Calculated properties

PBEsol run on ZrTi5NbBi (space group Amm2) finished: E_form = -0.06 eV atom⁻¹
PBEsol run on Sr₂MnWO₆ (space group P2₁/c) (remark: not the ground state) finished: largest atomic spin magnetic moment = 4.125 μB [measured: ordered moment 4.54 μB (for Mn, 2.4 K, neutron powder diffraction)]
r2SCAN run on TaNb₂N₃ (space group P3̄m1), point defect Va_Ta×, 48-atom cell finished: density of states N(E) averaged over approximately EF ± 0.4 eV = 0.213 states/eV per atom
r²SCAN+SOC run on Nb₄SiC₂ (space group Cmcm), point defect Va_Nb× (16-fold site), 42-atom cell finished: density of states N(E) averaged over approximately EF ± 0.4 eV = 0.378 states/eV per atom
MVS run on In₃GaTeSe₃ (space group Pm), freestanding sheet, 1 layer (remark: doubtful) finished: EA = 3.65 eV
HISS run on Ti₄CoPt₃Si₄ (space group Pm) finished: density of states N(E) averaged over approximately EF ± 0.4 eV = 0.339 states/eV per atom
PBEsol run on (100)-oriented SrSeO₃ surface (space group Pnma), 6.2 Å film finished: ionization energy = 5.71 eV
r²SCAN+SOC run on (110)-oriented MgPd₅Al₄ surface (space group P4/mmm), 8.6 Å film finished: density of states N(E) averaged over approximately EF ± 0.2 eV = 0.385 states/eV per atom
PET-OMat-S+D3(BJ) (machine-learned potential) run on Cu2SiS3 (space group Imm2), (010) surface, 10.8 Å film finished: E_surf = 0.58 J/m2
PBEsol run on (101)-oriented Pt₃Ga surface (space group I4/mcm), 11.2 Å film finished: vacuum work function = 5.22 eV
optPBE-vdW run on (001)-oriented NiAu surface (space group P4/nmm), 13.9 Å film finished: vacuum work function = 5.17 eV
PBEsol run on Ta5Nb2Ni6 (space group R-3m), (10-11) surface, 12.5 Å film finished: density of states N(E) averaged over approximately EF ± 0.2 eV = 1.088 states/eV per atom
r2SCAN run on (100)-oriented InAl₂As₃ surface (space group Pmn2₁), 8.2 Å film finished: calculated Eg (direct) = 1.820 eV
r²SCAN+D3(BJ) run on (010)-oriented Ta₄CN surface (space group C2/m), 4.6 Å film finished: vacuum work function = 3.61 eV
BEEF-vdW run on LaYAgCu (space group P4mm), (110) surface, 10.0 Å film (remark: doubtful: it includes the strain energy of another functional's geometry) finished: E_surf = 0.92 J/m2
PBEsol run on (001)-oriented VCuAl surface (space group P4/nmm), 8.4 Å film finished: density of states N(E) averaged over approximately EF ± 0.2 eV = 0.596 states/eV per atom
SevenNet-l3i5 (machine-learned potential) run on CsRbMgCrH6 (space group P3m1) finished: E_form = -0.19 eV atom⁻¹
HSE12s run on (100)-oriented BaZn₃Ga surface (space group I4mm), 6.7 Å film (remark: doubtful: it includes the strain energy of another functional's geometry) finished: E_surf = 0.73 J/m2
r2SCAN run on Sc4RhInGa2 (space group R-3m), (11-20) surface, 7.1 Å film finished: vacuum work function = 4.00 eV
r2SCAN run on CaSc₄Se₅ (space group C2/m) finished: length of lattice vector a = 13.03 Å, b = 3.917 Å, lattice constant c = 9.606 Å
r2SCAN run on (112̄0)-oriented AcCuTeO₆ surface (space group P312), 5.2 Å film finished: ionization energy = 6.75 eV
WC run on Cs₂NaScH₆ (space group Fm3̄m) finished: mh* (harmonic average over directions) = 1.020 m0, G_VRH = 15.07 GPa, E_VRH = 36.29 GPa, elastic constant C11 = 34.18 GPa, elastic constant C12 = 13.56 GPa
optPBE-vdW run on RbLiBr2 (space group P4/nmm), Te substituting for Br (6-fold site), 1 in 16 finished: cell spin magnetic moment = 1.001 μB, largest atomic spin magnetic moment = 0.423 μB
r2SCAN run on LaIrSiN (space group No. 129), bismuth-for-iridium substitution, 1 of 8 replaced finished: substitution energy = 5.52 eV